Simulation summary

revPBE0 gives orthorhombic KNO₂ [Imm2] a mean atomic volume of 20.2 A^3/atom. In the lab, KNO2 (Cm) shows a volume of 18.41 Å³/atom (diffraction).

PET-OMat-S (machine-learned potential) gives triclinic SnIn₅Sb₃Te [P1] (uniaxially strained by -3.6% along [010]) a mean atomic volume of 36.6 A^3/atom.

r²SCAN gives monoclinic AgAuPtPd₂La [Cm] a mean atomic volume of 18.9 A^3/atom.

PBEsol gives hexagonal Ga₃AlO₄F₄ [P6̄m2] a mean atomic volume of 11.4 A^3/atom.